tetragonal Mo₆NbV [P4/mmm], Mo-site Re (Re_Mo) (site 2 of 3), substituted fraction x = 1/24 by PBEsol => substitution energy -0.2 eV
tetragonal Co₂Fe₁₃Ni [P4/mmm], Co-site Pd (Pd_Co) (site 1 of 2), substituted fraction x = 1/4 by PBEsol => density of states within about 0.4 eV of the Fermi level 0.912 states/eV per atom, spin polarisation near the Fermi level -8.64 %, net spin moment of the cell 70.76 μB, largest spin moment on one atom 2.594 μB
tetragonal tin disulfide [I4₁/amd], Sn-site Ru (Ru_Sn), substituted fraction x = 1/8 by r²SCAN+D3(BJ) => net spin moment of the cell 2 μB, largest spin moment on one atom 1.258 μB
chalcopyrite ZnGeSb2 [I-42d] by PET-OMat-S (machine-learned potential) => elastic constant C44 27.26 GPa, highest zone-centre vibration of the computed cell 213.5 cm⁻¹, Poisson's ratio (Hill average) 0.291, longitudinal speed of sound in a polycrystal 3.639 km/s, transverse speed of sound in a polycrystal 1.976 km/s, elastic Debye temperature 212.1 K
V2RhPd2 [I4/mmm], (001) surface, 9.4 Å film by vdW-DF3-opt1 => work function 4.7 eV
LaAu, (001) film, about 9 Å thick by PBEsol => density of states within about 0.2 eV of the Fermi level 1.038 states/eV per atom
rhombohedral AlCoF₆ [R3̄], (101̄0) surface plane, 7.2 Å thick film by r²SCAN+rVV10 => ionization potential 9.1 eV
monoclinic Bi₃InSe₆ [Cm], Bi-site Si (Si_Bi) (site 1 of 3), substituted fraction x = 1/9 by HSE06+D3(BJ) => computed widest gap near the Fermi level 0.594 eV, computed gap between filled and empty levels 0.594 eV, net spin moment of the cell 1 μB, largest spin moment on one atom 0.216 μB [measured: Bi1.5In0.5Se3 (alloy, R-3m): band gap = 0.6 eV (film, optical)]
PbSn2S2Se [Cmc21], (110) surface, 5.7 Å film by PBEsol => surface energy 0.1 J/m2
SrCa5O6 [C2/m] by r2SCAN (remark: doubtful) => electron effective mass 0.56 m_e
monoclinic Ca₃Sr₄Zn₂ [C2/m], (010) surface plane, 8.5 Å thick film by HSEsol => computed band gap 0.0 eV
monoclinic AgPdV₂ [C2/m] by r2SCAN => elastic Debye temperature 398.1 K